| Compound | Symmetry | System | measured | Method | Result |
|---|---|---|---|---|---|
| CaTa2O6 | P42/mnm | +2.4% biaxial strain in the (100) plane, other dimensions held | - | GGA-PBE | mean NN distance 2.060 Å; shortest Ta–neighbor distance in the first coordination shell 2.022 Å; longest center-to-vertex distance in the Ta coordination polyhedron 2.050 Å |
| Si8C7Ge | Pm | +1% biaxial strain in the (100) plane | - | GGA-PBE | calculated bandgap 0.00 eV |
| PbTiO3 | P4/mbm | - | PbTiO3 (P4mm): density = 7.9 g/cm³ (single crystal) | GGA-PBE | crystallographic density Dx 8.051 g/cm³; mean NN distance 2.145 Å; lattice parameter a 5.613 Å; c-axis length 3.969 Å; minimum distance from Pb to any other atom 2.786 Å |
| Lu2Si2O7 | C2/m | - | - | GGA-PBEsol | shortest O–neighbor distance in the first coordination shell 1.634 Å; longest center-to-vertex distance in the O coordination polyhedron 1.643 Å |
| Cd6HgTe7 | R3m | -1.5% uniaxial strain along [0001] | - | Stillinger-Weber (force field) | strain-induced change in total energy 1.381 meV per atom; uniaxial stress σ (positive in tension) -0.863 GPa |
| La3Rh2 | R-3 | - | - | GGA-PBEsol | ΔHf -0.60 eV/atom |
| La4Mn3CoSi4 | Pmm2 | - | - | MACE-MPA-0 (machine-learned potential) | softest optical mode frequency at q = 0 (negative if unstable) 66.48 cm-1 |
| ordered Sn0.25Ge0.375Si0.375 | Pm | +1.2% biaxial strain in the (001) plane | - | GFN1-xTB (tight binding) | strain-induced change in total energy 2.506 meV per atom; mean biaxial stress (tension positive) 1.287 GPa |
| cuprite (Cu2O) | - | - | shear modulus = 10.35 GPa (cuprite), Young's modulus = 30.12 GPa (cuprite, 293 K), C11 = 116.5 GPa (pulse-echo), C12 = 100.3 GPa (pulse-echo), C44 = 12.14 GPa (293 K, ultrasonic pulse echo) | DFT-LDA | arithmetic mean of the Voigt and Reuss shear moduli 3.83 GPa; polycrystalline Young's modulus (Hill) 11.40 GPa; C11 150.6 GPa; C12 135.4 GPa; C44 2.33 GPa |
| MgPtAgGa | F-43m | at 8 GPa | - | TPSS | DOS near EF (about ±0.2 eV) 0.298 states/eV per atom; ⟨vF⟩ 10.81 10⁵ m/s |
| Sr2TiNbO6 | P4/mmm | -1.5% biaxial strain in the (001) plane | - | MACE-MPA-0 (machine-learned potential) | strain-induced change in total energy 6.754 meV per atom; mean biaxial stress (tension positive) -5.775 GPa |
| WVSSe3 | - | sheet, on the lattice of WMoSSe3 | - | GGA-PBEsol | mean NN distance 2.407 Å; thickness t measured between outermost atomic centres 3.301 Å; mean distance between the vanadium site and the 6 closest atoms 2.442 Å |